First-principles data

crystal & space group & system & functional & remark & highest zone-center phonon [cm⁻¹] & expt. \\
\hline
tetragonal Nb₂MnIr₂NiAl₂ & P4̄m2 & - & r2SCAN meta-GGA & without LO-TO splitting & 352 & - \\
rhombohedral Pt₄Au₃ & R3 & - & PET-OMAD-S (machine-learned potential) & without LO-TO splitting & 166 & - \\
orthorhombic CsMg₃ZnPAs₂ & Pmm2 & - & GAM & without LO-TO splitting & 298 & - \\
cubic BaTiO3 & Pm-3m & +4.5% shear strain between [001] and [110] & GGA-PBEsol & without LO-TO splitting & 486 & unstrained BaTiO3 (P4mm): highest zone-centre phonon = 519 cm⁻¹ (polycrystal, Raman) \\
monoclinic Li₆H₂ClF₃ & Cm & - & SevenNet-0 (machine-learned potential) & doubtful: it relaxed to a cell whose proportions differ from the given one's by over 8%; without LO-TO splitting & 1203 & - \\
tetragonal Pt₅NiCu₄ & P4/mmm & - & EAM (force field) & without LO-TO splitting & 244 & - \\
trigonal Mg₃Cd₂ZnS₆ & P3m1 & - & GGA-PBEsol & without LO-TO splitting & 389 & - \\
cubic UV₂ & Fd3̄m & ε_[001] = +4.5%, uniaxial & HSE06 hybrid DFT & without LO-TO splitting & 302 & - \\
tetragonal K₂SrSb₂O₇ & I4/mmm & - & GGA-PBEsol & without LO-TO splitting & 739 & - \\
Co6BPb2 & P-62m & - & PET-OMat-S (machine-learned potential) & without LO-TO splitting & 519 & - \\
trigonal RhTeBr & P3m1 & - & vdW-DF2 & without LO-TO splitting & 215 & - \\
Co3CuAl4 & P4/mmm & - & MACE-MPA-0 (machine-learned potential) & without LO-TO splitting & 362 & - \\
orthorhombic Ta₃Co & Cmcm & - & GGA-PBEsol & without LO-TO splitting & 211 & - \\
tetragonal CuGa₂PSe₂ & I4̄m2 & - & GGA-PBEsol & without LO-TO splitting & 352 & - \\
monoclinic lanthanum scandium oxide (LaScO₃) & P2/c & - & GGA-PBEsol & without LO-TO splitting & 602 & - \\
hexagonal neptunium phosphide (NpP) & P6₃/mmc & - & r2SCAN meta-GGA & doubtful: it relaxed to a cell whose proportions differ from the given one's by over 8%; without LO-TO splitting & 257 & - \\
tetragonal VRh₆In & P4/mmm & - & MACE-MPA-0 (machine-learned potential) & without LO-TO splitting & 212 & - \\
orthorhombic Sr₃MnN₃ & Cmcm & - & MACE-MPA-0 (machine-learned potential) & without LO-TO splitting & 564 & - \\
monoclinic ordered Sn₀.₅Ge₀.₅As₀.₇₅P₀.₂₅ & C2 & - & MACE-MPA-0 (machine-learned potential) & without LO-TO splitting & 258 & - \\
rhombohedral Sc₄AuAg₂Al & R3̄m & - & HSE06 hybrid DFT & without LO-TO splitting & 278 & - \\
Cs5AgAs2 & R-3m & - & WC & without LO-TO splitting & 209 & - \\
trigonal Pt₂NiAuAl₆ & P3m1 & - & EAM (force field) & without LO-TO splitting & 310 & - \\
tetragonal SnGe₂SeTe₂ & I4/mmm & - & PET-OMat-S (machine-learned potential) & without LO-TO splitting & 105 & - \\
monoclinic LaCN₂Cl & P2₁/m & - & GGA-PBEsol & without LO-TO splitting & 2068 & - \\
gallium(III) antimonide (GaSb) & - & - & DFT-LDA & doubtful: differences from other cells or methods may come from unequal k-meshes, smearings or other settings; without LO-TO splitting & 231 & highest zone-centre phonon = 226 cm⁻¹ (by Raman scattering, on a bulk sample) \\
trigonal WMo₄Ni & P3m1 & - & EAM (force field) & without LO-TO splitting & 216 & - \\
monoclinic Pd₄Ni₃Sn₂ & C2/m & - & PET-OMat-S (machine-learned potential) & without LO-TO splitting & 208 & - \\
FeSn4 & P4/mcc & - & MACE-MPA-0 (machine-learned potential) & without LO-TO splitting & 164 & - \\
tetragonal CaMg₂Au₂ & I4/mmm & - & vdW-DF-C09 & without LO-TO splitting & 330 & - \\
FePt2Pd & Pmmm & - & PET-OMat-S (machine-learned potential) & without LO-TO splitting & 215 & - \\
tetragonal WRu₂Zn & P4/mmm & - & r2SCAN meta-GGA & without LO-TO splitting & 220 & - \\
tetragonal SrAuNiBiSb & P4/nmm & - & PET-OMat-S (machine-learned potential) & without LO-TO splitting & 222 & - \\